r2SCAN predicts that a two-dimensional (2D) nanosheet of Pt1 S2 Se4 Sn2 Te2 Zr1 (remark: doubtful) has a CBM depth below vacuum of 5.0 eV.

PET-OMat-S (machine-learned potential) gives Co1 Fe1 Ni1 (space group I4mm) a bulk modulus B$_0$ of 171 GPa. Measurements on Co1 Fe1 Ni1 (alloy, Fm-3m) find a bulk modulus of 177 GPa (from single-crystal sound velocities).

PW91 predicts that Nb1 Si8 Ti2 V1 (space group C222) (remark: doubtful: it includes the strain energy of another functional's geometry) has an energy of mixing ΔE$_{mix}$ (reference states: TiVSi$_4$ and TiNbSi$_4$, both in space group F222) of 2.030 meV per atom.

r2SCAN predicts that the As2 Ba1 Co2(101) surface (space group I4/mmm) (3.7 Å film) has a magnetic moment per atom of 0.6 μ_B/atom.

PBEsol gives Zr substituting for Hf in BaHfZn2 (space group P4/mmm) (1 in 8) a lattice parameter a of 3.434 Å, a unit cell dimension c of 7.677 Å, a doped-site bond distance d$_{avg}$, averaged over the 8 nearest neighbours of 2.830 Å and a relative variation of the volume per atom of 0.292 %.

PBE gives a two-dimensional (2D) nanosheet of Mg1 O2 Pb1 (space group P4mm) (4 layers) (remark: doubtful) an ionization energy of 4.2 eV.

LDA gives a sheet of alpha-SnSe (space group Pnma) (4 layers) (remark: doubtful) a cleavage energy E$_{cl}$ of 0.4 J m⁻².

r2SCAN predicts that the (110) surface of CoPt2Ni (space group Pmmm) (8.7 Å film) has a magnetic moment per atom of 0.9 μ_B/atom.

PBE+D3(BJ) gives Cd1 Cl2 (space group P$\bar{4}$m2) a lattice parameter a of 4.053 Å, a crystal density of 3.536 g/cm3, a mean nearest-neighbour (NN) spacing of 2.497 Å and a mean spacing of neighbouring layers of 5.241 Å. Experimentally, Cd1 Cl2 (R-3m) has a density of 4 g/cm³ (298 K).

r2SCAN+D3(BJ) gives a two-dimensional (2D) nanosheet of I4 Mg1 Zn1 (space group P2/m) (2 layers) a CBM effective mass of 0.38 m₀.

PBEsol predicts that substitutional Ge on the Al site (Ge$_{Al}$) in Al1 Na1 Si1 (space group P4/nmm) (1 in 8) has a substitutional energy of 0.6 eV.

r2SCAN predicts that Al1 In1 N2 (space group P3m1) has a computed bandgap energy of 0.6 eV. In the lab, Al0.5In0.5N (alloy, wurtzite, P63mc) shows an optical gap of 2.56 eV (film, sputtered on sapphire, degenerate n-type 10^20-10^21 cm-3, Burstein-Moss shifted).

r2SCAN predicts that Al1 B1 Ga2 N2 P2 (space group Pm) has a harmonic mean of the directional hole effective masses of 0.334 m₀, an isotropic shear modulus μ (Hill approximation) of 90.06 GPa, a Young's modulus (Voigt–Reuss–Hill average) of 222.8 GPa, an energy of mixing ΔE$_{mix}$ (reference states: GaAlNP and GaBNP, both in space group Pmn21) of 67.34 meV per atom, a Poisson's ratio (Hill) of 0.237 and an empirically predicted hardness H$_V$ of 13.60 GPa.

r2SCAN+D3(BJ) predicts that a neutral Se-on-Te antisite in W2S2SeTe (space group P3m1) (24-atom cell) has a mean radial displacement of the defect's first coordination shell (positive outward) of -0.028 Å and a max. displacement of host atoms of 0.028 Å.

PBEsol predicts that the (010) surface of TiCoSi (space group Pnma) (5.5 Å film) has a mean nearest-neighbour (NN) spacing of 2.343 Å, a distance between the top and bottom atomic planes of the slab of 3.879 Å and a shortest interatomic distance of 2.274 Å.

PBE gives the (11-20) surface of MgZnSSe (space group P3m1) (6.1 Å film) an ionization energy of 6.0 eV.

PBE+D3(BJ) predicts that a two-dimensional (2D) nanosheet of Cd1 I4 Mg1 (space group C2/m) (2 layers) has a CBM depth below vacuum of 3.9 eV.

PBE+D3(BJ) predicts that a two-dimensional (2D) nanosheet of S4 Se2 Sn2 Ti1 (space group C2/m) (2 layers) has a CBM depth below vacuum of 5.8 eV.

EAM (force field) gives Fe3 Ni2 (space group R$\bar{3}$m) a bulk modulus B$_0$ of 148 GPa. Experimentally, Fe0.60Ni0.40 (alloy, Fm-3m) has a bulk modulus of 129 GPa (paramagnetic-state modulus).

HSE06@PBE gives the Ga1 Li1 Se2(110) surface (space group I$\bar{4}$2d) (8.3 Å film) an ionization energy of 6.7 eV.

HSE06 predicts that As substituting for Bi (site 3 of 3) in Bi3Sb3SeTe8 (space group P1) (1 in 6) has a computed largest energy gap near the Fermi level of 0.379 eV and a computed gap between the highest occupied and lowest unoccupied levels of 0.379 eV.

LDA gives Al4 Ga1 In1 N6 (space group Cm) a CBM effective mass of 0.27 m₀.

MACE-MPA-0 (machine-learned potential) gives a neutral C vacancy in HfTaC2 (space group R-3m) (28-atom cell, from the pure elements) a defect formation enthalpy ΔH$_f$ of 1.2 eV.

PBEsol predicts that the C40 VSi$_2$(0001) surface (space group P6$_4$22) (10.6 Å film) has a density of states within about 0.2 eV of the Fermi energy of 0.655 states/eV per atom, a spin polarization around the Fermi energy of -6.76 % and a largest atomic spin magnetic moment of 0.961 μ_B.

PBE+D3(BJ) predicts that substitutional Ta on the Nb site (Ta$_{Nb}$) in Lu1 Nb1 Se4 (space group P$\bar{6}$m2) (under -1% of biaxial strain in the (0001) plane, 1 in 4) (remark: doubtful) has a density of states within about 0.4 eV of the Fermi energy of 0.734 states/eV per atom.

PET-MAD-S 1.6 (machine-learned potential) gives neutral interstitial C (C$_{i}$) in C2 Si1 Ta1 (space group P6$_3$mc) (32-atom cell, from the pure elements) a defect formation enthalpy ΔH$_f$ of 3.0 eV.

BLYP predicts that the (11-20) surface of O3-type NaCrS2 (space group R-3m) (5.3 Å film) has a computed bandgap energy of 0.0 eV.

WC predicts that the C1 Si7(010) surface (space group Cm) (9.1 Å film) (remark: doubtful: it includes the strain energy of another functional's geometry) has an E$_{surf}$ of 1.3 J m⁻².

LDA (VWN) gives Na1 S1 Se1 Y1 (space group Cm) (remark: doubtful: it includes the strain energy of another functional's geometry) an energy of mixing ΔE$_{mix}$ (reference states: NaYS$_2$ and NaYSe$_2$, both in space group R$\bar{3}$m) of 5.245 meV per atom.

PBEsol gives N5 Nb3 Ti2 (space group P$\bar{6}$m2) a density of states within about 0.4 eV of the Fermi energy of 0.435 states/eV per atom.

PBE+D3(BJ) gives Cl1 Ga1 Te1 (space group Pnnm) a formation energy of -0.8 eV atom⁻¹.

r2SCAN+rVV10 predicts that the (11-20) surface of MoP (space group P-6m2) (8.0 Å film) has a work function φ of 4.6 eV.